DFT results

When Y2Ni4GaGe3 (P-4m2) is calculated with r²SCAN+rVV10, the mean atomic volume is 15.6 Å^3/atom.
When TaNbC2 (R-3m) is calculated with DFT (PBEsol), the mean atomic volume is 11.0 Å^3/atom.
When BaCaTi2O6 (Amm2) is calculated with hybrid DFT (HSE06), the mean atomic volume is 12.2 Å^3/atom.
When KAsSe2 (P1) is measured, the volume is 30.79 Å³/atom (diffraction). When KAsSe2 (Cc) is calculated with DFT (r2SCAN), the mean atomic volume is 31.9 Å^3/atom.
When LiBa4CuO4(CO3)2 (I-42m) is calculated with r²SCAN+U, the mean atomic volume is 14.1 Å^3/atom.
When YBi17Sc6O36 (P1, triclinic) is calculated with r²SCANh, the mean atomic volume is 15.9 Å^3/atom.
We ran r²SCANh on Ag8CuAs7Se16 (P-1, triclinic) and found that its mean atomic volume is 22.5 Å^3/atom.
We ran DFT (r2SCAN) on TbPt2CuGa2 (Cmmm, orthorhombic) and found that its mean atomic volume is 16.9 Å^3/atom.
When HfTe4 (P4/mcc, tetragonal) is calculated with DFT (r2SCAN), the mean atomic volume is 32.3 Å^3/atom.
When Hf3ZrTc2 (P4/mmm) is calculated with DFT (r2SCAN), the mean atomic volume is 19.1 Å^3/atom.
We ran DFT (r2SCAN) on Hf4Bi3Te (P-6m2, hexagonal) and found that its mean atomic volume is 26.3 Å^3/atom.
As measured, Zr3Co (Cmcm) has a volume of 19.83 Å³/atom (diffraction). When Zr3Co (P-3m1, trigonal) is calculated with DFT (r2SCAN), the mean atomic volume is 20.8 Å^3/atom.